First-principles data

compound; system; measured; method; volume [Å³ per atom]
3C-AlN; at 8 gigapascals; AlN (P63mc) at ambient pressure: volume = 10.43 Å³/atom (diffraction); PBEsol; 10.1